DFT results

formula & symmetry & case & method & remark & result & measured \\
\hline
Cu$_4$Al$_2$InBS$_8$ & C2 & - & r²SCAN & - & cell length a 7.422 angstrom; unit cell dimension b 10.34 angstrom; cell length c 7.454 angstrom; density ρ 4.008 g/cm³; nearest-neighbor distance averaged over all atoms 2.183 angstrom; lattice parameter β (conventional cell) 90.27 deg & - \\
PuS & Pm-3m & - & PBEsol & - & bulk modulus K 99 GPa & PuS (Fm-3m): bulk modulus = 119 GPa \\
Sr$_2$Ta$_3$O$_8$ & C2/m & - & PBEsol & - & average volume per atom 14.2 Å^3/atom & - \\
BaCaMnCoO$_5$ & I4/mmm & -1% uniaxial strain along [001] & HSE06 & doubtful: the run may have ended in a false, metastable or unconverged electronic or spin state & calculated electronic band gap 0.00 eV & - \\
orthorhombic AgCNS & Pnnm & +3% biaxial strain in the (001) plane, other dimensions held & HSE06 & - & calculated lowest direct bandgap 3.476 eV & - \\
MgHgTe2 & Pmn21 & +1.5% uniaxial strain along [010] & HSE06 & - & average electron effective mass 0.11 m0 & - \\
Ir$_2$Rh$_3$Pt$_2$ & C2/m & - & r²SCAN & - & electronic DOS in a window of about ±0.2 eV centered on the Fermi energy 1.296 states/eV per atom & - \\
In$_2$F$_3$ & C2/m & - & DSH & - & calculated electronic band gap 2.26 eV & - \\
MgSiO$_3$ post-perovskite & - & +2.4% uniaxial strain along [100], other dimensions held & r2SCAN+D3(BJ) & doubtful & directional harmonic mean hole mass ⟨1/m$_h$*⟩⁻¹ 1.572 m0 & - \\
C$_{17}$H$_{22}$B$_{10}$ & P$\bar{1}$ & at 1 GPa & optPBE-vdW & - & average volume per atom 8.7 Å^3/atom & C17H22B10 (P-1) at ambient pressure: volume = 9.63 Å³/atom (293 K, diffraction) \\
In$_2$PbZrO$_6$ & R3 & - & SevenNet-l3i5+D3(BJ) (machine-learned potential) & without LO-TO splitting & highest-frequency Γ mode without LO–TO splitting 589 cm⁻¹ & - \\
MoAsF$_6$ & R$\bar{3}$ & - & mBJ & - & magnetic moment 0.38 μB/atom & - \\
Ag$_6$AsPO$_8$ & R3 & -4.5% biaxial strain in the (10-10) plane & r²SCAN & - & average volume per atom 13.7 Å^3/atom & - \\
Na2PbSiSe4 & I-42m & - & HSE06 & - & average volume per atom 27.3 Å^3/atom & - \\
Cs$_2$AlGaC$_4$O$_{12}$ & P$\bar{1}$ & +2% uniaxial strain along [100] & PBEsol & - & calculated lowest direct bandgap 4.061 eV & - \\
Au$_2$TaSe & R$\bar{3}$m & - & HSE06 & - & min. optical phonon freq. at Γ (imag. as negative) -28.12 cm⁻¹ & - \\
InCdCrBr$_6$ & P312 & - & PBEsol & - & formation enthalpy -0.87 eV per atom & - \\
Mg$_2$SnSiN$_4$ & I$\bar{4}$2m & +1% uniaxial strain along [001], other dimensions held & DSH & - & calculated lowest direct bandgap 3.691 eV; optical transition energy (median) 9.284 eV & - \\
TaZrW$_2$C$_4$ & P2/m & - & PBEsol & - & bulk modulus K 340 GPa & - \\
Ba$_2$CdSe$_2$F$_2$ & P$\bar{4}$m2 & - & PBEsol & - & Voigt–Reuss–Hill shear modulus 24.84 GPa; Young's modulus (Voigt–Reuss–Hill average) 63.94 GPa; elastic modulus C$_{11}$ 93.77 GPa; elastic modulus C$_{12}$ 25.60 GPa; elastic modulus C$_{13}$ 38.69 GPa & - \\
MnCo$_7$ & P$\bar{6}$m2 & - & TM & - & electronic DOS in a window of about ±0.2 eV centered on the Fermi energy 1.447 states/eV per atom; spin polarization around the Fermi energy -2.83 %; maximum site-projected spin moment 1.710 Bohr magnetons & - \\
CrPt$_7$ & I4/mmm & +3% uniaxial strain along [001], other dimensions held & PBEsol & - & electronic DOS in a window of about ±0.2 eV centered on the Fermi energy 1.425 states/eV per atom; spin polarization around the Fermi energy 33.85 %; maximum site-projected spin moment 2.515 Bohr magnetons; σ$_{uniaxial}$ (tensile > 0) 10.27 GPa & - \\
PbFI & - & sheet, +2% uniaxial strain in its plane, at right angles to a shortest lattice vector, other dimensions held & LDA (VWN) & - & calculated lowest direct bandgap 2.542 eV & - \\
LaCuAl & P$\bar{6}$m2 & on the lattice of LaPdAl & optB88-vdW & - & electronic DOS in a window of about ±0.2 eV centered on the Fermi energy 1.148 states/eV per atom; ⟨v$_F$⟩ 2.730 10⁵ m/s & - \\